First-principles data

PdP2O6 in Pmna, +3% uniaxial strain along [100] by PBEsol → V/N 14 A^3/atom; vs measured: unstrained PdP2O6 (Pmna): volume 13.41 Å³/atom (diffraction)
Nb6IrAl in Pm-3, on the lattice of W6IrAl by AM05 → density of electronic states g(E) within roughly 0.2 eV on either side of the Fermi level 0.871 states/eV per atom
WCu5Al4 in P4/mmm, on the lattice of WRu5Al4 by PBEsol → density of electronic states g(E) within roughly 0.2 eV on either side of the Fermi level 0.322 states/eV per atom
SrAgZn in P4/nmm by PET-MAD-S 1.6 (machine-learned potential) → wavenumber of the lowest-lying optical phonon at the Brillouin zone centre (negative if imaginary) 60.03 1/cm